Formula & Symmetry & Functional & Volume [Å³/atom] & experimental value \\
\hline
Ba3La2Co3Te4 & R-3m & r²SCAN & 34 & - \\
Al$_{8}$NiFe$_{4}$ & I4mm & r²SCAN & 12 & - \\
gamma-MnO(OH) & P21/c & GGA-PBE & 9 & volume = 8.45 Å³/atom (diffraction) \\
PtSmBa & P4/nmm & r²SCAN & 32 & - \\
V$_{3}$Rb$_{2}$Fr$_{2}$F$_{10}$ & I4/mmm & r2SCAN+U & 17 & - \\
GaMn$_{2}$YGe & I4mm & r²SCAN & 18 & - \\
Ti$_{2}$AlTlO$_{6}$ & C2/m & r2SCAN+rVV10 & 13 & - \\
NbLuSr$_{2}$O$_{6}$ & Fm-3m & r²SCAN & 14 & - \\
Ba2P2PoS5 & P-1 & r2SCAN+rVV10 & 28 & - \\
BaMoO$_{6}$Se & P3m1 & r2SCAN+U & 16 & - \\
CuPN$_{2}$ & Pna2$_{1}$ & r²SCAN & 10 & - \\
strontium iodate & C2/c & GGA-PBE & 18 & Sr(IO3)2 (P-1): volume = 16.06 Å³/atom (296 K, diffraction) \\
ScHf2Cl7 & P312 & r2SCAN+rVV10 & 24 & - \\
CoSiN2 & Pna21 & r²SCAN & 10 & - \\
Pb2PtI6 & P21/c & r²SCAN & 42 & - \\
VLiK$_{2}$O$_{4}$ & C2/m & r²SCAN & 15 & volume = 15.24 Å³/atom (diffraction) \\
RbHgCl3 & R-3c & r²SCAN & 38 & - \\
Gd$_{3}$NaN$_{2}$F$_{4}$ & P-3m1 & GGA-PBE & 15 & - \\
Nb2CN & R-3m & r²SCAN & 11 & - \\
In$_{2}$GeP$_{2}$ & Imm2 & r²SCAN & 25 & - \\
FeLiK$_{2}$H$_{6}$ & Fm-3m & r²SCAN & 11 & - \\
MnPoBr$_{6}$ & R-3 & r2SCAN+U+rVV10 & 34 & - \\
C36F6LiRb5 & Pm & r2SCAN+rVV10 & 12 & - \\
MgSe & P42/mnm & r²SCAN & 27 & - \\